orthorhombic S₂Sc₂Se (#71) / DFT (PBEsol) / polycrystalline transverse sound velocity 3.216 km s⁻¹ / Debye temperature ΘD from the average sound velocity 379.5 K
monoclinic GeIn₄O₁₄Si₃ (#6) / MACE-MPA-0 (machine-learned potential) (remark: without LO-TO splitting) / highest optical phonon frequency at Γ 989 cm^-1
tetragonal C₂N₂Ti₃V (#123) / GFN1-xTB (tight binding) / elastic stiffness constant C44 117.3 GPa / Poisson's ratio νH in the Hill approximation 0.290 / vL (polycrystal) 8.502 km s⁻¹ / polycrystalline transverse sound velocity 4.622 km s⁻¹ / Debye temperature ΘD from the average sound velocity 741.2 K
orthorhombic InNaSeTe (#24) / r2SCAN meta-GGA / calculated minimum direct band gap 1.860 eV
brownmillerite Sr2In2O5 (Ima2), -1.2% biaxial strain in the (100) plane / DFT (PBEsol) (remark: without LO-TO splitting) / highest optical phonon frequency at Γ 696 cm^-1
trigonal Al₂O₉Sr₃Ti (#164) / MACE-MPA-0 (machine-learned potential) / elastic stiffness constant C44 78.53 GPa / Poisson's ratio νH in the Hill approximation 0.290 / vL (polycrystal) 7.336 km s⁻¹ / polycrystalline transverse sound velocity 3.991 km s⁻¹ / Debye temperature ΘD from the average sound velocity 584.6 K
GeSiS2Se2 (C2) / DFT (PBEsol) / polycrystalline transverse sound velocity 2.013 km s⁻¹ / Debye temperature ΘD from the average sound velocity 228.7 K
NaO2Cl (C2/c), +0.5% uniaxial strain along [001] / r2SCAN meta-GGA / average volume per atom 14.8 Å3/atom
AlNi (Cmmm) / DFT (PBEsol) / average volume per atom 13.7 Å3/atom; vs experiment: AlNi (Pm-3m): volume = 11.96 Å³/atom (diffraction)
orthorhombic tridymite (silica) (#20), +1% isotropic strain within the (001) plane / HSE06 hybrid DFT / a-axis lattice constant 5.080 angstrom / lattice parameter b 8.946 angstrom / lattice constant c 8.354 angstrom / calculated density 2.102 g/cc / average distance from each atom to its closest neighbor 1.606 angstrom / shortest center-to-vertex distance in the O coordination polyhedron 1.602 angstrom; vs experiment: SiO2 (C2221): a = 5.034, b = 8.755, c = 8.212 Å (diffraction, on the paper's own axes); unstrained SiO2 (α-tridymite, C2221): density = 2.26 g/cm³
monoclinic calcium metavanadate (CaV₂O₆) (#12) / DFT (PBEsol) / average electronic part of the relative permittivity 3.821 / long-wavelength refractive index n∞ averaged over polarisation directions 1.955
KGaPH (P3m1) / HSE06 hybrid DFT / heat of formation -0.45 eV per atom
tetragonal AsB₄P₂Sb (#115) / GFN1-xTB (tight binding) / average volume per atom 13.3 Å3/atom
vanadium dioxide(R), -0.75% isotropic strain within the (110) plane / HSE06 hybrid DFT (remark: doubtful: the result may have an error that comes from the set-up or the analysis; without LO-TO splitting) / highest optical phonon frequency at Γ 808 cm^-1; vs experiment: unstrained VO2 (low-temperature phase, P21/c): highest zone-centre phonon = 710 cm⁻¹ (infrared-active, E perpendicular to a_m, infrared spectroscopy)
monoclinic CdHg₂S₅SeZn₃ (#8) / Stillinger-Weber (force field) / lowest Γ-point phonon frequency excluding acoustic modes (imaginary reported as negative) 54.94 cm^-1
orthorhombic AgBiRb₂ (#63) / r2SCAN+SOC / orientationally averaged effective hole mass (harmonic average) 0.886 m₀
rhombohedral CdPb₂SnTe₄ (#166) / OFR2 / calculated Eg 0.31 eV
monoclinic GeNa₂S₃SeZn (#8), in the Na₂ZnSnSeS₃ lattice / r2SCAN meta-GGA (remark: without LO-TO splitting) / highest optical phonon frequency at Γ 353 cm^-1
trigonal AlF₆LiRb₂ (#164) / AM05 (remark: without LO-TO splitting) / highest optical phonon frequency at Γ 686 cm^-1
monoclinic CGe₃Si₆Sn₂ (#5) / r2SCAN meta-GGA / calculated density 4.260 g/cc / average distance from each atom to its closest neighbor 2.227 angstrom / a-axis lattice constant 12.14 angstrom / lattice parameter b 5.497 angstrom / lattice constant c 7.793 angstrom / conventional unit-cell parameter β 107.7 °
trigonal CdLiNaO₂ (#156), +1.5% isotropic strain within the (11-20) plane / r2SCAN+D4 / static dielectric constant κ 10.0
SC16 gallium arsenide / GFN1-xTB (tight binding) / average volume per atom 22.1 Å3/atom; vs experiment: GaAs (F-43m): volume = 22.59 Å³/atom (diffraction)
rhombohedral Br₃H₄NSn (#146) / MACE-MPA-0 (machine-learned potential) / isotropic shear modulus μ (Hill approximation) 3.72 GPa / Young's modulus (Voigt–Reuss–Hill average) 10.00 GPa / elastic stiffness constant C11 21.43 GPa / elastic stiffness constant C12 12.93 GPa / elastic stiffness constant C13 7.26 GPa / elastic stiffness constant C33 9.79 GPa
rhombohedral CdPbSSe (#160) / DFT (PBEsol) / orientationally averaged effective hole mass (harmonic average) 0.689 m₀
trigonal LaP₂Pt₂Sr (#164) / PET-MAD-S 1.6 (machine-learned potential) (remark: without LO-TO splitting) / highest optical phonon frequency at Γ 253 cm^-1
Ni4AgSb (C2/m) / DFT (PBEsol) / lowest Γ-point phonon frequency excluding acoustic modes (imaginary reported as negative) 46.52 cm^-1
trigonal C₄Si₃Ti (#156) / r2SCAN meta-GGA / average volume per atom 11.0 Å3/atom
trigonal Cd₂MgSTe₂ (#156) / PBEsol+SOC / Debye temperature ΘD from the average sound velocity 184.5 K
trigonal Cu₂In₂Sn (#164), in the Rh₂In₂Sn lattice / GAM / N(E) within ~0.2 eV of EF 0.344 states/eV per atom
tetragonal ordered BeS₀.₅Se₀.₅ (#122), under 16 GPa / mBJ+SOC / calculated minimum direct band gap 3.450 eV
tetragonal InTl₂ (#139) / SevenNet-l3i5 (machine-learned potential) / lowest Γ-point phonon frequency excluding acoustic modes (imaginary reported as negative) 23.33 cm^-1
cubic Ca₄Po₃Te (#221) / r2SCAN meta-GGA / calculated density 5.533 g/cc / average distance from each atom to its closest neighbor 3.250 angstrom / a-axis lattice constant 6.500 angstrom / mean Po–neighbor distance (6 nearest neighbors) 3.250 angstrom / mean Te–neighbor distance (6 nearest neighbors) 3.250 angstrom